With DFT (r2SCAN), we obtain for Ag5CrF8 in P21/c, monoclinic (remark: the magnetic order is undecided) a total magnetic moment per atom of 0.2 μB per atom.
With HSE06+D3, we obtain for BaCaCuGaO3Se in P4/nmm, tetragonal a mean atomic volume of 15 Å3/atom.
Calculations on TcBe3 in P63/mmc with DFT (r2SCAN) yield a modulus of rigidity (G) of 59 GPa and an elastic modulus of 159 GPa.
With a learned potential, on slabs that it relaxed and DFT didn't, we obtain for CsNaO in P213 a weighted surface energy ⟨γ⟩ from the Wulff construction (slabs optimised with an ML potential, not with DFT) of 0.35 J/m2, a surface area share of the dominant form in the equilibrium morphology (slabs relaxed by ML potential, not DFT) of 52 %, a flatness of the Wulff construction from slabs optimized with a machine-learned interatomic potential and not with DFT of 1, an equilibrium morphology elongation (slabs optimised with an ML potential, not with DFT) of 1 and a Wulff particle sphericity Ψ (surface slabs relaxed by a machine-learning force field, not DFT) of 0.94.
With DFT (r2SCAN), we obtain for the (100) surface of Ba24SbN7F24 in Cm an E_surf of 0.3 J/m2.
Calculations on the (140) surface of K2Pt8P in Amm2 with DFT (PBEsol) yield an E_surf of 1.3 J/m2.
With r2SCAN+D4, we obtain for Al2S4Zn in P-3m1, trigonal a total magnetic moment per atom of 0.0 μB per atom.
With a hybrid's calculation of manganese's light (HSE06 ΔSCF on r2SCAN+U's structure, scaled to measurement), we obtain for CaO6SiTe in P312, trigonal an emission energy Eem of Mn²⁺ of 2.44 eV.
Calculations on Pt6SnZr in Fm-3m, cubic with DFT (r2SCAN) yield a theoretical electronic band gap of 0.0 eV.
Calculations on the (112) surface of NbInAl2 in I4/mmm with DFT (PBEsol) yield an electron work function of 4.3 eV.
Calculations on the (001) surface of ZrTa2N in P4/nmm with DFT (r2SCAN) yield an electron work function of 2.9 eV.
With DFT (PBEsol), we obtain for Ac2Ge2RhRu in P-4m2, tetragonal a total magnetic moment per atom of 0.0 μB per atom.
Calculations on AsPScZr in P4/nmm, tetragonal with r2SCAN+rVV10 yield a compression modulus of 117 GPa.
With r2SCAN+rVV10, we obtain for the trirutile-type Al2O6Te(110) surface an E_surf of 1.8 J/m2.
Calculations on CuSn2(AsO4)3 in Cc with DFT (r2SCAN) yield a total magnetic moment per atom of 0.0 μB per atom.
With DFT (r2SCAN), we obtain for AlFHfO3 in Pc, monoclinic a formation energy per atom of -3.6 eV/atom.
With DFT (r2SCAN), we obtain for N2TaZr in R-3m, rhombohedral a density of 11.06 g cm⁻³, an energy above the convex hull of competing phases of 173 meV/atom, a cohesion energy of 7.26 eV/atom and a DOS at EF of 0.34 per eV per atom.
Calculations on La2Mo3O12 in C2/c with DFT (r2SCAN) yield a compression modulus of 59 GPa.
Calculations on La2O2Te in P-3m1 with hybrid DFT (HSE06) yield a total magnetic moment per atom of 0.0 μB per atom.
Calculations on α-PbO2-type GeO2 in Pbcn with SCAN yield a mean atomic volume of 9 Å3/atom. As measured, GeO2 (P42/mnm) has a volume of 9.26 Å³/atom (diffraction).
With DFT (r2SCAN), we obtain for PdAg4Au7 in P2/m a mean atomic volume of 17 Å3/atom.
Calculations on the Ni2Si3Zr3(11-21) surface in P-62m, hexagonal (no spin) with DFT (r2SCAN) yield an E_surf of 1.7 J/m2.
Calculations on AsNiSc in Pnma, orthorhombic with DFT (r2SCAN) yield a modulus of rigidity (G) of 76 GPa and an elastic modulus of 193 GPa.
With r2SCAN+rVV10, we obtain for In2SbSe2 in P-3m1 (elements: metals) a lowest antisite pair formation energy of 2.73 eV.